First-principles data

r2SCAN predicts that an orthorhombic RuNi$_{2}$Si$_{6}$(001) slab [Immm] (thickness t = 17.5 Å) has a work function Φ of 5.05 eV. PBEsol predicts that a tetragonal Li$_{4}$NH(110) slab [I4$_{1}$/a] (thickness t = 3.4 Å) has a surface formation energy of 0.79 J m⁻². MACE-MPA-0 (machine-learned potential) gives a rhombohedral InGa$_{4}$P$_{3}$As$_{2}$(11-20) slab [R3m] (thickness t = 4.0 Å) a surface formation energy of 0.54 J m⁻². vdW-DF-cx gives a tetragonal BaNiS$_{2}$(001) slab [P4/nmm] (thickness t = 8.8 Å) a density of electronic states g(E) within roughly 0.2 eV on either side of the Fermi level of 0.469 states/eV per atom. MACE-MPA-0 (machine-learned potential) gives alpha-cristobalite SiO$_{2}$ a Hill shear modulus of 40.33 GPa, a polycrystalline Young's modulus (Hill) of 68.23 GPa, a C11 of 55.40 GPa, a C12 of 7.15 GPa, a C13 of -4.13 GPa and a C33 of 49.56 GPa. In the lab, it shows a shear modulus of 39.1 GPa (low cristobalite), a Young's modulus of 65 GPa (low cristobalite, 296 K), a C11 of 59.4 GPa (Brillouin scattering), a C12 of 3.8 GPa (Brillouin scattering), a C13 of -4.4 GPa (single crystal, Brillouin scattering) and a C33 of 42.4 GPa (single crystal, Brillouin scattering). PBE predicts that F substituting for O (6-fold site) in Sr2HfTiO6 [I4/m] (1 in 18) has a substitutional energy of 0.20 eV. PBEsol predicts that a neutral niobium interstitial (Nb$_\text{i}$) in orthorhombic Ta$_{3}$NbO$_{10}$ [Amm2] (calculated in a cell of 28 atoms) has a largest displacement magnitude among host-lattice atoms of 0.620 Å. r2SCAN predicts that orthorhombic PdPtCd$_{4}$Zn$_{2}$ [Pmm2] has a density of electronic states g(E) within roughly 0.4 eV on either side of the Fermi level of 0.333 states/eV per atom. r2SCAN gives orthorhombic NbPS [Immm] a density of electronic states g(E) within roughly 0.2 eV on either side of the Fermi level of 0.472 states/eV per atom. PBEsol predicts that sulfur incorporated on the nitrogen sublattice (S$_\text{N}$) (next to 3 Ge) in hexagonal Ge$_{3}$Si$_{3}$N$_{8}$ [P-6] (on 1 of 16 sublattice sites) has a substitutional energy of 3.53 eV. HSE06@PBE predicts that a rhombohedral SiGe(11-20) slab [R-3m] (H-terminated 3.9 Å slab) has a CBM depth below vacuum of 2.57 eV. optB88-vdW predicts that the neutral oxygen vacancy (V$_\text{O}$) (site 5 of 6) in orthorhombic Hf$_{3}$ZrO$_{8}$ [Amm2] (calculated in a cell of 24 atoms) has a theoretical widest gap in the density of states around E$_{F}$ of 2.786 eV and a theoretical HOMO-LUMO energy gap ΔE$_{HL}$ of 1.277 eV. r2SCAN gives hexagonal Sr$_{2}$H$_{3}$NO$_{6}$ [P-62m] a formation energy per atom of -1.71 eV/atom. HSE06 predicts that a rhombohedral ScZnAlO$_{4}$(11-20) slab [R3m] (thickness t = 8.0 Å) has a CBM depth below vacuum of 2.23 eV. r2SCAN predicts that Au3CuIn2 [P4mm] has a density of electronic states g(E) within roughly 0.4 eV on either side of the Fermi level of 0.288 states/eV per atom. PBE predicts that Al6P3Sb2As [Pm] has an atomic volume of 24.1 Å^3/atom. PBE gives As substituting for Si (next to 3 Co and 6 Ti) in TiCoSi [P-62m] (11.1% As) a density of electronic states g(E) within roughly 0.4 eV on either side of the Fermi level of 0.774 states/eV per atom. r2SCAN gives a sheet of WMoS3Te a theoretical widest gap in the density of states around E$_{F}$ of 1.582 eV and a theoretical HOMO-LUMO energy gap ΔE$_{HL}$ of 1.582 eV. PBE gives a (001) film of Co$_{2}$Ni$_{2}$Cu (thickness ≈ 12 Å, indices referred to the ordered cell, Ru substituted for the outermost Co) a work function Φ of 4.95 eV. PBE gives a cryolite-type Na$_{3}$ScCl$_{6}$(010) slab (thickness t = 10.8 Å) a theoretical E$_{g}$ (direct) of 3.377 eV. PBE+D3(BJ) predicts that a (001) film of BaAgO$_{2}$ (thickness ≈ 9 Å, indices referred to the ordered cell, Rb substituted for the outermost Ba) has a work function Φ of 4.58 eV. vdW-DF-cx predicts that a sheet of rhombohedral CrCl$_{3}$ (2-layer) has a CBM depth below vacuum of 4.76 eV. LDA (VWN) predicts that HfTaMoNb2C5 [Imm2] has a theoretical bandgap of 0.00 eV. PBE+D3(BJ) gives the neutral indium vacancy (V$_\text{In}$) (site 4 of 4) in rhombohedral In$_{4}$PAs$_{3}$ [R3m] (calculated in a cell of 32 atoms) (remark: doubtful) a total spin magnetic moment of the cell of 0.295 Bohr magnetons and a maximum site-projected spin moment of 0.059 Bohr magnetons. SevenNet-0 (machine-learned potential) predicts that ZrTiInN [P-6m2] has a formation energy per atom of -1.10 eV/atom. PBE predicts that tetragonal Hf$_{4}$Sn$_{2}$SiGeO$_{16}$ [P-4m2] (remark: doubtful) has a hole effective mass (harmonic mean over directions) of 1.514 m₀. PBE gives orthorhombic Na$_{4}$Cl$_{3}$Br [Immm] (ε$_{biaxial}$ = -0.75%, strain plane (100)) a lattice parameter along the a axis of 5.738 Å, a b of 5.834 Å and a lattice parameter c of 11.45 Å. PBEsol gives the (100) surface of HfZrO4 [Cmmm] (10.2 Å film) a CBM depth below vacuum of 4.50 eV. revPBE+D3 gives a sheet of rhombohedral Sb$_{2}$Te$_{3}$ [R-3m] (1-layer) a CBM depth below vacuum of 4.12 eV. PBE predicts that α-Al$_{2}$O$_{3}$ [R-3c] has an atomic volume of 8.8 Å^3/atom. In the lab, it shows a volume of 8.48 Å³/atom (diffraction). r2SCAN gives the point defect v_Se× in trigonal VWS3Se [P3m1] (24-atom simulation cell) a density of electronic states g(E) within roughly 0.4 eV on either side of the Fermi level of 0.258 states/eV per atom, a spin polarization P close to the Fermi level of -37.95 %, a total spin magnetic moment of the cell of 3.627 Bohr magnetons and a maximum site-projected spin moment of 0.857 Bohr magnetons. PET-OMAD-S+D3(BJ) (machine-learned potential) predicts that AlSb has a B$_{0}$ of 56 GPa. As measured, AlSb (F-43m) has a bulk modulus of 58.2 GPa.